DFT results

B₄Ga₃GdO₁₂ [R32, #155] by PBE+U => ΔE_f -2.8 eV atom⁻¹
C₃Ge₂PbSi₄ [P3m1, #156], at the lattice parameters of SnSi₄C₃Ge₂ by PBE => electronic density of states near the Fermi level (within about 0.2 eV) 0.198 states/eV per atom
BaLi₄N₂ [I4₁/amd, #141] by MACE-MPA-0 (machine-learned potential) => lowest optical phonon frequency at Γ (imaginary shown as negative) 49.85 cm⁻¹
Cu₂O₄Si [I4₁/amd, #141], ε_biax = +1.6% in the (001) plane by PBE => relative change in the (001) interplanar spacing -5.166 %
PbSnSTe [P21/m] by MACE-MPA-0 (machine-learned potential) => energy relative to the ordered R3m structure 5.543 meV atom⁻¹
HfO₄Zr [Pban, #50] by r2SCANh => theoretical electronic band gap 5.7 eV
CdGe₂HgSr₄ [R-3m, #166], (11-20) in-plane biaxial strain of -3%, no out-of-plane cell relaxation by SevenNet-l3i5 (machine-learned potential) => strain energy 13.98 meV atom⁻¹, mean in-plane normal stress in the tension-positive convention -2.684 GPa
Ba₄O₁₅PbSn₅ [P4/mmm, #123], under +2.25% shear between [100] and [001] by LDA => CBM effective mass 0.21 mₑ
SSb₄Se₅, 2D sheet, +1.6% in-plane uniaxial strain perpendicular to the shortest lattice vector by PBEsol => theoretical electronic band gap 0.9 eV
InTe [C2/m, #12], ε_biax = -4.5% in the (001) plane by PBE+D3(BJ) => lowest optical phonon frequency at Γ (imaginary shown as negative) 50.10 cm⁻¹
B2 MnV by LDA => V/N 11 Å³ per atom [experiment: volume = 12.19 Å³/atom (diffraction)]
Bi₂SeTe₂, 2D sheet, -1% in-plane uniaxial strain perpendicular to the shortest lattice vector by PBE => CBM effective mass 0.10 mₑ